DFT results

formula; symmetry; system; method; remark; result; experimental value
Hf2S10SnZr2; P-3m1, no. 164; +1.5% equibiaxial strain in (0001); PBE+D3(BJ); -; "hole effective mass (harmonic mean over directions) 0.661 m_e; E_strain 4.553 meV/atom; average in-plane stress (σxx + σyy)/2 (tensile > 0) 2.331 GPa"; -
Fe4Mn; I4/mmm, no. 139; -1% equibiaxial strain in (001); DFT-PBE; doubtful; magnetization M 1.35 Bohr magnetons per atom; -
D022 Al3Ti; -; at a pressure of 4.5 GPa; DFT (LDA); -; cell volume per atom 14.6 Å³/atom; -
RuSe2; Pnnm, no. 58; -; DFT-PBEsol; -; "ρ 7.977 g cm⁻³; nearest-neighbor distance averaged over all atoms 2.440 angstrom; cell parameter a 4.846 angstrom; lattice parameter b 5.939 angstrom; c-axis length 3.747 angstrom; mean distance d_avg of the 6 nearest atoms from the Ru site 2.451 angstrom"; RuSe2 (pyrite, Pa-3): density = 8.25 g/cm³
PbSSeSn; P4/mmm, no. 123; -; SevenNet-l3i5 (machine-learned potential); -; E_f -0.47 eV/atom; -
ordered AlAs0.5Sb0.5; P3m1, no. 156; -3% equibiaxial strain in (0001); DFT-PBEsol; -; lowest zone-center optical phonon frequency (negative if imaginary) 32.24 1/cm; -
C2Cu2Ni3Pd5; F-43m, no. 216; -; DFT-PBE; -; cell volume per atom 12.1 Å³/atom; -
Hf5N6Nb; P-3m1, no. 164; -0.5% equibiaxial strain in (0001); WC; -; density of electronic states g(E) within roughly 0.4 eV on either side of the Fermi level 0.316 states/eV per atom; -
wurtzite InSb; -; +0.8% uniaxial strain parallel to [1-100]; SevenNet-0 (machine-learned potential); -; "E_strain 0.261 meV/atom; uniaxial normal stress (compression negative) 0.285 GPa"; -
Nb8CN7; C2/m; -; DFT (r2SCAN); -; "cell parameter a 10.34 angstrom; lattice parameter b 5.972 angstrom; c-axis length 7.582 angstrom; ρ 8.274 g cm⁻³; nearest-neighbor distance averaged over all atoms 2.203 angstrom; β (conventional cell) 133.0 deg"; -
Ta3N5; Cmcm; -3.6% biaxial strain in the (001) plane, other dimensions held; DFT-PBE; -; "hole effective mass (harmonic mean over directions) 0.511 m_e; E_strain 70.00 meV/atom; average in-plane stress (σxx + σyy)/2 (tensile > 0) -25.60 GPa"; -
MoSSe3Te2W2; -; two-dimensional crystal, in-plane εxx = εyy = +1.5%; DFT-PBEsol; doubtful; E_vac − E_CBM 3.87 eV; -
GeO6SiW; P2, no. 3; -0.8% equibiaxial strain in (010); rev-vdW-DF2; -; "largest Si–ligand distance in the first coordination shell 1.678 angstrom; strain component in the direction normal to (010) 0.979 %"; -
AgO2Y; R-3m, no. 166; -; HSE06@PBE; -; computed band gap 2.61 eV; -
KI; Pm-3m; -; GW (G₀W₀@PBEsol); -; computed minimum direct energy gap 5.732 eV; KI (rocksalt, Fm-3m): band gap = 6.2 eV
InN; F-43m; -2% uniaxial strain along [111]; DFT-PBE; -; "E_strain 4.062 meV/atom; uniaxial normal stress (compression negative) -3.848 GPa"; -
CdMnSe2; Cm, no. 8; +0.75% uniaxial strain parallel to [001]; DFT (LDA); -; largest local spin magnetic moment μ_spin 3.978 Bohr magnetons; -
FeMnNi9Pt; P4mm, no. 99; +2% equibiaxial strain in (110); DFT (r2SCAN); -; "density of electronic states g(E) within roughly 0.4 eV on either side of the Fermi level 0.841 states/eV per atom; spin polarisation near the Fermi level -61.22 %; largest local spin magnetic moment μ_spin 3.742 Bohr magnetons"; -
Al2BIn2N5; R3m, no. 160; at a pressure of 12 GPa; PET-OMat-S (machine-learned potential); -; cell volume per atom 11.0 Å³/atom; -
MnS2; Pa-3, no. 205; -1.5% uniaxial strain parallel to [111]; hybrid DFT (HSE06); -; magnetization M 0.33 Bohr magnetons per atom; -
ordered GaP0.2As0.8; R3m, no. 160; -; PBE+D3(BJ); -; CBM effective mass 0.04 m_e; -
N5Ti3V2; R-3m, no. 166; -; DFT (LDA); doubtful; density of electronic states g(E) within roughly 0.2 eV on either side of the Fermi level 0.517 states/eV per atom; -
ordered Hf0.5Zr0.5GeO4; P2, no. 3; under +2.25% shear between [010] and [001]; DFT-PBEsol; -; CBM effective mass 0.47 m_e; -
CoInNiZr2; Cmmm, no. 65; -; PET-OMat-S (machine-learned potential); -; "Voigt–Reuss–Hill shear modulus 54.44 GPa; modulus of elasticity (Hill average) 143.0 GPa"; -